First-principles data

| compound | space group | system | functional | remark | result | expt. |
|---|---|---|---|---|---|---|
| tetragonal Fe$_{2}$CuCo$_{2}$NiCdGa | P$\bar{4}$m2 | superlattice period 2 + 2 | SevenNet-l3i5 (machine-learned potential) | - | elastic constant C44 63.18 GPa; Poisson's ratio (Hill average) 0.368; longitudinal speed of sound in a polycrystal 4.789 km/s; transverse speed of sound in a polycrystal 2.186 km/s; elastic Debye temperature 314.5 K | - |
| tetragonal Zr$_{8}$Rh$_{2}$FeNi | P42$_{1}$2 | superlattice period 2 + 2 | LDA | - | theoretical band gap 0.0 eV | - |
| Ag2AlInSe4 | Pm | 1 + 1 superlattice | r²SCAN | - | density 5.249 g/cm³; mean distance to the nearest neighbour 2.465 Å; lattice constant a 6.005 Å; lattice constant b 4.181 Å; lattice constant c 8.485 Å; β of the conventional cell 90.11 ° | - |
| trigonal SrCaMgH$_{6}$ | P3m1 | superlattice period 1 + 1 | LDA | - | hole mass (harmonic mean over directions) 0.396 m_e | - |
| tetragonal CoNi | P4/nmm | - | LDA | - | net moment 1.1 μB per atom | CoNi (alloy, Fm-3m): saturation moment per atom 1.235 μB (magnetic induction) |
| cubic TaCo$_{2}$ | Fd$\bar{3}$m | - | GGA-PBEsol | - | volume 12 Å³ per atom | volume 12.59 Å³/atom (diffraction) |
| tetragonal LiPdCu$_{6}$ | P4/mmm | superlattice period 1 + 1 | GGA-PBEsol | - | density of states within about 0.4 eV of the Fermi level 0.281 states/eV per atom; shear modulus (Hill average) 54.54 GPa; Young's modulus (Hill average) 144.7 GPa; Poisson's ratio (Hill average) 0.327; longitudinal speed of sound in a polycrystal 4.937 km/s; transverse speed of sound in a polycrystal 2.504 km/s | - |
| monoclinic GeAsSe | C2/m | - | r²SCAN+D3(BJ) | - | mean distance from As to its 3 nearest neighbours 2.477 Å | - |
| tetragonal HfZrNi$_{2}$Au$_{2}$Si$_{4}$ | P$\bar{4}$m2 | superlattice period 1 + 1 | WC | doubtful: it includes the strain energy of another functional's geometry | energy of formation -0.5 eV per atom | - |
| tetragonal HfZrCu$_{2}$Sn$_{4}$ | P4mm | - | TPSS | doubtful: it includes the strain energy of another functional's geometry | energy of formation -0.3 eV per atom | - |
| NbPt3 | I4/mmm | - | r²SCAN | - | density of states within about 0.4 eV of the Fermi level 0.506 states/eV per atom | - |
| tetragonal Ni$_{2}$Pd$_{2}$GeSi | P4/mmm | superlattice period 2 + 2 | MACE-MPA-0 (machine-learned potential) | - | volume 15 Å³ per atom | - |
| tetragonal ordered Fe$_{3}$Al$_{0.5}$Ga$_{0.5}$ | P4/mmm | superlattice period 1 + 1 | r²SCAN | - | net moment 1.8 μB per atom | - |
| BeHgSi2As4 | I-4 | - | WC | doubtful: it includes the strain energy of another functional's geometry | energy of formation -0.1 eV per atom | - |
| orthorhombic Ga$_{4}$Se$_{4}$TeS | Pmm2 | superlattice period 2 + 2 | GGA-PBEsol | doubtful | mean electron mass 0.44 electron masses | - |
| trigonal Hg$_{3}$ZnS$_{2}$Te$_{2}$ | P3m1 | - | MACE-MPA-0+D3(BJ) (machine-learned potential) | - | volume 29 Å³ per atom | - |
| hexagonal hafnium disulfide | P6$_{3}$/mmc | - | r²SCAN+D3(BJ) | - | energy of formation -1.7 eV per atom | - |
| orthorhombic HfScRu | Pmmm | superlattice period 1 + 1 | TASK | - | density of states within about 0.4 eV of the Fermi level 0.690 states/eV per atom | - |
| VFeNiPt | P4/mmm | 1 + 1 superlattice | PET-OMat-S (machine-learned potential) | - | elastic constant C44 138.9 GPa; Poisson's ratio (Hill average) 0.272; longitudinal speed of sound in a polycrystal 5.562 km/s; transverse speed of sound in a polycrystal 3.113 km/s; elastic Debye temperature 440.7 K | - |
| trigonal Ag$_{2}$AuIn | P3m1 | - | LDA | - | elastic constant C33 180.7 GPa; elastic constant C44 31.57 GPa; highest zone-centre vibration of the computed cell 184.1 cm⁻¹; Poisson's ratio (Hill average) 0.387; longitudinal speed of sound in a polycrystal 3.607 km/s; transverse speed of sound in a polycrystal 1.546 km/s | - |
| orthorhombic HfSnPb | Amm2 | superlattice period 1 + 1 | PET-MAD-S 1.6 (machine-learned potential) | - | volume 24 Å³ per atom | - |
| rhombohedral Pt$_{6}$SnPb | R$\bar{3}$m | superlattice period 2 + 2 | r²SCAN | - | density of states within about 0.4 eV of the Fermi level 0.323 states/eV per atom | - |
| tetragonal Hf$_{4}$ZnSn | P4/mmm | superlattice period 1 + 1 | GGA-PBEsol | - | bulk modulus 112 GPa | - |
| ZrGe2 | Cmcm | - | vdW-DF3-opt2 | - | density of states within about 0.4 eV of the Fermi level 0.296 states/eV per atom | - |
| cubic ScNi | Pm$\bar{3}$m | - | r²SCAN | - | density of states within about 0.4 eV of the Fermi level 0.635 states/eV per atom | - |
| orthorhombic LaCeAu$_{2}$Sb$_{2}$Bi$_{2}$ | Pmm2 | superlattice period 1 + 1 | PBEsol+D3(BJ) | - | net moment 0.1 μB per atom | - |
| CaBeSbH | P3m1 | - | CAM-B3LYP | - | theoretical band gap 4.4 eV | - |
| rhombohedral K$_{2}$TaNbO$_{6}$ | R3m | superlattice period 1 + 1 | WC | - | median energy of the optical transitions 5.972 eV | - |
| cubic Ag$_{3}$Pt | Pm$\bar{3}$m | - | PET-MAD-S 1.6 (machine-learned potential) | - | volume 17 Å³ per atom | - |
| FeCo2Ni2Pt | Amm2 | 1 + 1 superlattice | GGA-PBEsol | - | density 11.84 g/cm³; mean distance to the nearest neighbour 2.468 Å; lattice constant a 3.585 Å; lattice constant b 3.561 Å; lattice constant c 10.68 Å; mean distance from Co to its 12 nearest neighbours 2.511 Å | - |
| boron monoselenide | - | sheet, bilayer, 180° twist, Se above a hollow site | r²SCAN+D3(BJ) | - | ionization potential 5.5 eV | - |
| orthorhombic vanadium monoboride | Pnma | - | vdW-DF2 | - | density of states within about 0.4 eV of the Fermi level 0.312 states/eV per atom | - |